Computed values

- YLiSTe (R3̄m): BEEF-vdW calculated min. direct gap 2.381 eV
- AgHTe (P2₁/m): vdW-DF3-opt2 (remark: without LO-TO splitting) highest optical phonon frequency at Γ 1572 cm-1
- CdGaSbSe (R3m), (0001)-plane biaxial strain: -1%: r2SCAN0 calculated bandgap 1.72 eV
- RbNaTeCl6 (P312), -3.6% uniaxial strain along [1-100], other dimensions held: DFT-r2SCAN E_strain 2.858 meV/atom, longitudinal stress in uniaxial tension (+) or compression (−) -0.780 GPa
- Ag₂GeSiSe₄ (Fmm2): MN15-L hole conductivity effective mass (directional harmonic mean) 0.592 m_0
- ordered In₁.₅Al₀.₅Se₃ (R3), lattice fixed to that of In₃AlS₆: DFT-r2SCAN lowest q = 0 optical phonon frequency ν_opt (minus sign if imaginary) 52.80 cm-1
- Na₄Ag₂BrCl₅ (Cmmm): PET-OMat-S+D3(BJ) (machine-learned potential) enthalpy of formation -1.56 eV/atom
- Al₅P₃AsSb (R3m): DFT-PBEsol stiffness matrix element C44 34.10 GPa, Hill-averaged Poisson ratio 0.274, empirical-model Hv 5.982 GPa, longitudinal sound velocity v_l (polycrystalline) 6.376 km s⁻¹, transverse acoustic velocity v_T in polycrystalline form 3.556 km s⁻¹, Debye temperature Θ_D from the average sound velocity 417.5 K
- Mg2ZnAs2 (P3m1), -0.75% biaxial strain in the (0001) plane: DFT-r2SCAN E_strain 1.130 meV/atom, mean biaxial stress (tension positive) -1.188 GPa
- Zr₂RuCo₃ (R3̄m): DFT-r2SCAN (remark: doubtful: the cells may be in different spin or electronic states, so their differences needn't come from the stated change; without LO-TO splitting) highest optical phonon frequency at Γ 298 cm-1
- VCo (Pm3̄m): r2SCAN+SOC calculated bandgap 0.00 eV
- SnGe₆C (Pm): DFT-HSE06 calculated bandgap 0.00 eV
- SrPtAl₂Si (I4mm): DFT-PBEsol lowest q = 0 optical phonon frequency ν_opt (minus sign if imaginary) 115.3 cm-1, ρ_ab (phonon-limited, 300 K) 15.32 uOhm cm, e-ph resistivity at 300 K (I ∥ c) 22.28 uOhm cm, EPC constant λ 0.360, electron MFP at 300 K 9.027 nm
- ordered Ba₀.₇₅Ca₀.₂₅Te (Cmmm): DFT-PBEsol enthalpy of formation -1.73 eV/atom
- MgZn3Se2Te2 (P3m1), at 4 GPa: DFT-HSE06 calculated bandgap 1.86 eV
- Ti₄RhCu (Cmmm): DFT-r2SCAN average DOS within approximately ±0.2 eV of the Fermi level 0.504 states/eV per atom
- VW₃CN₃ (P3m1): SevenNet-l3i5 (machine-learned potential) (remark: without LO-TO splitting) highest optical phonon frequency at Γ 750 cm-1
- sphalerite (ZnS), (111)-plane biaxial strain: +0.5%: DFT (LDA) calculated min. direct gap 2.301 eV; vs experiment: unstrained ZnS (β, zincblende, F-43m): band gap = 3.84 eV
- PtNi (R3̄m): DFT (LDA) average DOS within approximately ±0.2 eV of the Fermi level 1.598 states/eV per atom, mean Fermi velocity ⟨v_F⟩ 3.245 10⁵ m/s, spin polarisation near the Fermi level -55.23 %, largest local magnetic moment (spin contribution) 0.669 μ_B; vs experiment: Ni0.5Pt0.5 (alloy, Fm-3m): ordered moment = 0.28 μB (for Ni, magnetic diffuse neutron scattering)
- CsSnTlCl₆ (P312): DFT-PBEsol calculated min. direct gap 1.531 eV
- TaTiSi (I4/mmm): mBEEF enthalpy of formation -0.49 eV/atom
- CsRb2TlCl4 (P2/m): DFT-PBEsol lowest q = 0 optical phonon frequency ν_opt (minus sign if imaginary) 26.03 cm-1, mean electronic dielectric constant ε_∞ 2.815, n_∞ (orientational average) 1.678
- Sc₄P₃Se (Pm3̄m): DFT-r2SCAN mass density 3.825 g cm⁻³, nearest-neighbor distance averaged over all atoms 2.672 Å, a 5.345 Å, average distance from the P site to its 6 nearest neighbors 2.672 Å
- γ′-TiNi₃: RPA@PBEsol (remark: doubtful: it includes the strain energy of another functional's geometry) enthalpy of formation -0.43 eV/atom; vs experiment: TiNi3 (P63/mmc): formation enthalpy = -140.3 kJ/mol
- ZrTiS6 (Pm): r2SCAN+D3(BJ) cell volume per atom 19.7 Å3/atom
- Na2MnSnTe4 (P-4): HSE12 net magnetization 0.00 μB/atom
- MgGeP2 (P-4m2), -1.5% uniaxial strain along [100], other dimensions held: HSE03 calculated min. direct gap 0.870 eV, E_strain 2.263 meV/atom, longitudinal stress in uniaxial tension (+) or compression (−) -2.136 GPa; vs experiment: unstrained MgGeP2 (sphalerite, F-43m): band gap = 2.0 eV
- Gd₃GaO₆ (R3): DFT-r2SCAN cell volume per atom 13.5 Å3/atom; vs experiment: Gd3GaO6 (Cmc21): volume = 13.90 Å³/atom (293 K, diffraction)
- Y₃GaSe₂ (Immm), (001)-plane biaxial strain: +1%: DFT-HSE06 calculated bandgap 0.00 eV
- Cd₃Zn₂Se₂Te₃ (R3m), (0001)-plane biaxial strain: +0.75%: PET-OMat-S (machine-learned potential) (remark: without LO-TO splitting) highest optical phonon frequency at Γ 204 cm-1
- Mn₂AlSi₂ (P3̄m1): DFT-HSE06 (remark: not the ground state; without LO-TO splitting) highest optical phonon frequency at Γ 454 cm-1
- ZrW₂C (P6₃/mmc): DFT-HSE06 cell volume per atom 14.8 Å3/atom